Calculated properties

MgCdZn2O4 (No. 160) | SevenNet-0 (machine-learned potential) | average volume per atom: 13 Å³/atom
WSTe (No. 187), ε_[11-20] = +2.4%, uniaxial | PBE+D3(BJ) | ΔE vs. the undeformed cell: 6.081 meV per atom | axial stress under uniaxial loading (tensile positive): 4.004 GPa
ordered Si0.25Ge0.75C (No. 215), ε_[001] = +1%, uniaxial | DFT-PBEsol | mass per unit volume: 5.293 g/cc | average nearest-neighbor distance ⟨dNN⟩: 1.930 angstrom | smallest first-neighbour distance of carbon: 1.903 angstrom | maximum distance from C to its first-shell neighbors: 1.975 angstrom | mean ε_trans: -0.255 %
CsAlO2 (No. 227) | TPSS | calculated band-gap energy: 4.7 eV
Au2Ag3In3 (No. 25), ε_[100] = -3%, uniaxial | vdW-DF-cx | density of states within about 0.2 eV of the Fermi energy: 0.273 states/eV per atom
PbSnAsF (No. 38), at the lattice parameters of PbSnPF | rev-vdW-DF2 | density of states within about 0.2 eV of the Fermi energy: 0.355 states/eV per atom | average electron speed at the Fermi level: 5.498 10⁵ m/s
AlP (No. 194) | optB88-vdW | average volume per atom: 25 Å³/atom
SnSiGe2O8 (No. 2), biaxial ε∥ = -0.5%, (001) plane | MS2 | average electron effective mass: 0.26 m_e
ordered Al0.5In0.5N (No. 6), Pm ordering, 56% unlike pairs | DFT-PBEsol (remark: doubtful: the cells may differ in a second way, such as a distortion that only some of them made, so their differences needn't come from the stated change) | energy difference ΔE with respect to the Pm arrangement having 44% dissimilar-atom pairs: 0.108 meV per atom
Zn3TlPAs2 (No. 187) | PET-OMat-S (machine-learned potential) | average volume per atom: 22 Å³/atom
VSSe, sheet | DFT-PBE | enthalpy of formation: -0.8 eV/atom
Pt5NiGe3Si (No. 38) | DFT-PBEsol | enthalpy of formation: -0.5 eV/atom
LaTeF (No. 129) | PBE+D3 | average electron effective mass: 0.39 m_e
NbCrN2 (P4/mmm), -3% uniaxial strain along [100] | PET-OMat-S (machine-learned potential) | average volume per atom: 10 Å³/atom
TiSiC2 (P3m1) | DFT-PBE | average volume per atom: 12 Å³/atom
AgMgGa2Ge2 (No. 156) | DFT-PBEsol (remark: doubtful: the k-mesh, or the interpolation on it, may be too coarse) | mass per unit volume: 6.115 g/cc | average nearest-neighbor distance ⟨dNN⟩: 2.694 angstrom | cell parameter a: 4.352 angstrom | c lattice constant: 6.903 angstrom | average distance from the Ag site to its 14 nearest neighbors: 3.107 angstrom
RbLiMgF4 (No. 123) | DFT-PBE | average electron effective mass: 0.57 m_e
ScTaO4 (No. 4) | PBE0 | calculated minimum direct band gap: 5.435 eV
LiAsBr4 (No. 166) | PET-MAD-S 1.6+D3(BJ) (machine-learned potential) | frequency of the lowest Γ-point optical mode (negative values denote imaginary frequencies): -66.65 cm-1
LaBiS3 (P3m1) | GW (G0W0@PBE) | calculated minimum direct band gap: 2.175 eV
SrCu2O3 (No. 65), biaxial ε∥ = -2.4%, (010) plane | DFT-r2SCAN | maximum distance from Sr to its first-shell neighbors: 2.638 angstrom | strain perpendicular to the (010) plane: 1.565 %
CaF2-type CoSi2, biaxial ε∥ = -1.5%, (111) plane | SevenNet-l3i5 (machine-learned potential) | frequency of the lowest Γ-point optical mode (negative values denote imaginary frequencies): 289.8 cm-1
delafossite CuRhO2 (No. 166) | DFT-PBE | calculated band-gap energy: 0.7 eV; vs expt.: band gap 1.9 eV (3-layer polytype, powder, absorption edge in diffuse reflectance)
cubic CaRuO3 (Pm-3m) | DFT (LDA) | density of states within about 0.2 eV of the Fermi energy: 0.764 states/eV per atom | spin polarization around the Fermi energy: 14.99 % | largest atomic spin magnetic moment: 0.714 μ_B